Computed values

wurtzite cadmium selenide (space group P6<sub>3</sub>mc), optimized starting from the Cmc2_1 phase by r2SCAN -> volume 29 Å³ per atom [lab value: volume = 28.05 Å³/atom (diffraction)]